{"compound": "CoNiAsI", "space_group": "P3m1", "system": "on the lattice of CoNiPI", "method": "LDA", "calculated band gap [eV]": 0.0}
{"compound": "orthorhombic Rb2Pd3Se4", "space_group": "Fddd", "method": "HSE06@PBE", "calculated band gap [eV]": 1.6}
{"compound": "SeBr", "space_group": "Aea2", "method": "LDA", "calculated band gap [eV]": 0.7}
{"compound": "GaAl2As3", "space_group": "P3m1", "method": "GW (G0W0 from PBE)", "calculated band gap [eV]": 1.9}
{"compound": "rhombohedral SnC3Si", "space_group": "R3m", "system": "pressurized to 12 GPa", "method": "PBEsol", "calculated band gap [eV]": 0.4}
{"compound": "cubic Co3HgC", "space_group": "Pm-3m", "method": "revPBE", "calculated band gap [eV]": 0.0}
{"compound": "wurtzite MgTe", "space_group": "P63mc", "method": "GW (G0W0 from PBE)", "calculated band gap [eV]": 3.7, "experimental value": "band gap 3.49 eV (β, wurtzite, direct)"}
{"compound": "LaTaO4", "space_group": "P-4m2", "method": "PBEsol", "calculated band gap [eV]": 2.0}
{"compound": "1T-SnSSe", "method": "HSE06@PBE", "calculated band gap [eV]": 1.4, "experimental value": "SnSSe (alloy, P-3m1): band gap 1.59 eV (nanostructure, diffuse reflectance)"}
{"compound": "ZrSnSe4", "system": "2D sheet, -2.4% in-plane uniaxial strain perpendicular to the shortest lattice vector", "method": "PBE", "calculated band gap [eV]": 0.0}
{"compound": "rhombohedral silver nitrate (AgNO3)", "space_group": "R3m", "system": "cell parameters taken from KNO3", "method": "HSE06@PBE", "calculated band gap [eV]": 3.7}
{"compound": "pyrite-type germanium dioxide", "system": "pressurized to 6 GPa", "method": "PBE0@PBE", "calculated band gap [eV]": 3.8, "experimental value": "GeO2 (rutile, P42/mnm) at ambient pressure: band gap 4.68 eV (10 K, optical absorption)"}
{"compound": "RbCaScN2", "space_group": "P-4m2", "method": "GW (G0W0 from PBE)", "calculated band gap [eV]": 1.8}
{"compound": "2H-copper gallium oxide", "method": "WC", "calculated band gap [eV]": 1.1, "experimental value": "CuGaO2 (Pna21): band gap 1.47 eV (powder, diffuse reflectance absorption edge)"}
{"compound": "trigonal Sc2Ge2Se2S3", "space_group": "P3m1", "system": "ε_biax = +0.5% in the (0001) plane", "method": "PBEsol", "calculated band gap [eV]": 0.8}
{"compound": "tetragonal WMoN", "space_group": "I41md", "system": "under uniaxial strain of -1% in the [110] direction", "method": "PBE", "calculated band gap [eV]": 0.0}